CH7N9 (P21/c): calculated and measured properties

Volume
- lab: 9.61 Å³/atom (150 K, diffraction)
- calculated, r2SCAN+rVV10: 9.09 Å³/atom